{"compound": "P2S6Ti", "space_group": "Fdd2", "method": "HSE06", "calculated minimum direct energy gap [eV]": 2.36}
{"compound": "In5O12Y3", "space_group": "Ia-3d", "method": "HSE06", "calculated minimum direct energy gap [eV]": 3.46}
{"compound": "BBaNaO3", "space_group": "C2/m", "method": "HSE06", "calculated minimum direct energy gap [eV]": 5.53, "calculated band gap in the presence of spin-orbit coupling [eV]": 5.53}
{"compound": "AsCaLi", "space_group": "Pnma", "method": "HSE06", "calculated minimum direct energy gap [eV]": 1.84}
{"compound": "Li2MgO4Zr", "space_group": "I-4m2", "method": "HSE06", "calculated minimum direct energy gap [eV]": 4.93, "calculated band gap in the presence of spin-orbit coupling [eV]": 4.71}
{"compound": "O3-type NaCrS2", "space_group": "R-3m", "method": "HSE06", "calculated minimum direct energy gap [eV]": 2.83}
{"compound": "Ca3I3P", "space_group": "I4_132", "method": "HSE06", "calculated minimum direct energy gap [eV]": 2.97}
{"compound": "BaP10Si7", "space_group": "P1", "method": "HSE06", "calculated minimum direct energy gap [eV]": 1.49}
{"compound": "R-Nb2O5", "space_group": "C2/m", "method": "HSE06", "calculated minimum direct energy gap [eV]": 4.54, "crystal density [g/cm^3]": 4.53, "energy above the convex hull of competing phases [meV atom⁻¹]": -74, "observed": "Nb2O5 (orthorhombic T-phase, Pbam): band gap 3.42 eV (powder, UV-vis spectroscopy); Nb2O5 (phase not stated): density 4.55 g/cm³"}
{"compound": "Co2Na4O5Rb2", "space_group": "P4_2/mnm", "method": "HSE06", "calculated minimum direct energy gap [eV]": 3.34}
{"compound": "Mo9O26", "space_group": "P2/c", "method": "r2SCAN+U", "calculated minimum direct energy gap [eV]": 0.37}
{"compound": "RbSi2O4(OH)", "space_group": "C2/m", "method": "HSE06", "calculated minimum direct energy gap [eV]": 6.55}
{"compound": "GeSb2Te4", "space_group": "R3m", "method": "r2SCAN+D4", "calculated minimum direct energy gap [eV]": 0.31}
{"compound": "AsBa4OSb", "space_group": "I4mm", "method": "HSE06", "calculated minimum direct energy gap [eV]": 1.23}
{"compound": "anti-bixbyite Mg3P2", "method": "HSE06", "calculated minimum direct energy gap [eV]": 2.24, "observed": "band gap 1.6 eV (approximate value)"}
{"compound": "Ca2VO3", "space_group": "P-3m1", "method": "HSE06", "calculated minimum direct energy gap [eV]": 3.15, "crystal density [g/cm^3]": 4.04, "energy above the convex hull of competing phases [meV atom⁻¹]": 19}
{"compound": "AgCd2AlS4", "space_group": "I-42m", "method": "HSE06", "calculated minimum direct energy gap [eV]": 2.53}
{"compound": "Li8NNaSe3", "space_group": "Pm-3m", "method": "HSE06", "calculated minimum direct energy gap [eV]": 3.18, "calculated band gap in the presence of spin-orbit coupling [eV]": 3.10}
{"compound": "Ga2GeO5", "space_group": "Pnnm", "method": "HSE06", "calculated minimum direct energy gap [eV]": 4.48}
{"compound": "F6LiRb2Sc", "space_group": "Fm-3m", "method": "HSE06", "calculated minimum direct energy gap [eV]": 9.39}
{"compound": "CdMnTe2", "space_group": "R3m", "method": "r2SCANh", "calculated minimum direct energy gap [eV]": 2.31, "calculated band gap in the presence of spin-orbit coupling [eV]": 2.15, "crystal density [g/cm^3]": 5.23, "energy above the convex hull of competing phases [meV atom⁻¹]": 4, "observed": "CdMnTe2 (alloy, F-43m): band gap 2.1 eV (293 K, optical absorption edge)"}
{"compound": "CaLaMgO6Ta", "space_group": "Pc", "method": "HSE06", "calculated minimum direct energy gap [eV]": 5.91, "calculated band gap in the presence of spin-orbit coupling [eV]": 5.84}
{"compound": "Ba3NiO4", "space_group": "Pnnm", "method": "HSE06", "calculated minimum direct energy gap [eV]": 3.56, "crystal density [g/cm^3]": 5.55, "energy above the convex hull of competing phases [meV atom⁻¹]": 213}
{"compound": "PbAl2Sb2O7", "space_group": "R32", "method": "HSE06", "calculated minimum direct energy gap [eV]": 4.61}
{"compound": "Cd3MnTe4", "space_group": "Pmm2", "method": "HSE06", "calculated minimum direct energy gap [eV]": 1.93}
{"compound": "Bi2Cs2Pd", "space_group": "Cmcm", "method": "HSE06", "calculated minimum direct energy gap [eV]": 1.28, "calculated band gap in the presence of spin-orbit coupling [eV]": 0.80}
{"compound": "BiCa2O6Y", "space_group": "R3", "method": "HSE06", "calculated minimum direct energy gap [eV]": 3.97}
{"compound": "As2CaCd2", "space_group": "P-3m1", "method": "HSE06", "calculated minimum direct energy gap [eV]": 1.02}
{"compound": "Ag4K2S3", "space_group": "C2/m", "method": "HSE06", "calculated minimum direct energy gap [eV]": 0.96, "crystal density [g/cm^3]": 4.78}
{"compound": "rhombohedral GeSe", "method": "HSE06", "calculated minimum direct energy gap [eV]": 0.69, "observed": "GeSe (orthorhombic layered, Pnma): smallest direct gap 1.21 eV (300 K, photoreflectance)"}
{"compound": "Ag3F6Sr", "space_group": "Cmmm", "method": "HSEsol", "calculated minimum direct energy gap [eV]": 1.96, "crystal density [g/cm^3]": 5.23, "energy above the convex hull of competing phases [meV atom⁻¹]": 47}
{"compound": "kesterite Cu2GeS4Zn", "space_group": "I-4", "method": "HSE06", "calculated minimum direct energy gap [eV]": 1.95, "observed": "band gap 2.25 eV (single crystal, spectroscopic ellipsometry at room temperature)"}